{"compound": "La4P3Te", "space_group": "No. 221", "method": "PET-OMAD-S (machine-learned potential)", "energy of formation [eV/atom]": -1.39}
{"compound": "CaAl2Si2-type BaCd2As2", "method": "DFT-PBEsol", "energy of formation [eV/atom]": -0.63}
{"compound": "Cd2HgS3", "space_group": "No. 119", "method": "PET-MAD-S 1.6 (machine-learned potential)", "energy of formation [eV/atom]": -0.63}
{"compound": "Zr3Sc", "space_group": "No. 221", "method": "DFT-r2SCAN", "energy of formation [eV/atom]": 0.04}
{"compound": "Mg4Ag4Bi3Sb", "space_group": "No. 215", "method": "PET-OMAD-S (machine-learned potential)", "energy of formation [eV/atom]": -0.17}
{"compound": "KLi3Br4", "space_group": "No. 221", "method": "DFT-PBEsol", "energy of formation [eV/atom]": -1.60}
{"compound": "half-Heusler ScPtSb", "space_group": "F-43m", "method": "DFT-PBEsol", "energy of formation [eV/atom]": -1.19}
{"compound": "NbMo2", "space_group": "No. 139", "method": "rev-vdW-DF2", "energy of formation [eV/atom]": -0.11}
{"compound": "Li4Zn4AsP3", "space_group": "No. 215", "method": "DFT-PBEsol", "energy of formation [eV/atom]": -0.54}
{"compound": "Ta2WN3", "space_group": "No. 187", "method": "DFT-r2SCAN", "energy of formation [eV/atom]": -0.92}
{"compound": "Ag2InSn", "space_group": "No. 123", "method": "DFT-PBEsol", "energy of formation [eV/atom]": 0.03}
{"compound": "CdPbSnSe3", "space_group": "P3m1", "method": "DFT-PBEsol", "energy of formation [eV/atom]": -0.48}
{"compound": "L12 Pt3Y", "method": "DFT-PBEsol", "energy of formation [eV/atom]": -0.99, "experiment": "formation enthalpy = -347.6 kJ/mol (direct synthesis calorimetry)"}
{"compound": "CaNiBN", "space_group": "P4/nmm", "method": "DFT-PBE", "energy of formation [eV/atom]": -0.89}
{"compound": "HfSiC2", "space_group": "P-4m2", "method": "DFT-PBEsol", "energy of formation [eV/atom]": 0.05}
{"compound": "alpha2-trititanium aluminide", "method": "BLYP", "remark": "doubtful: it includes the strain energy of another functional's geometry", "energy of formation [eV/atom]": -0.27, "experiment": "formation enthalpy = -101.2 kJ/mol, or -0.26222 eV/atom (from fcc Al and alpha-Ti)"}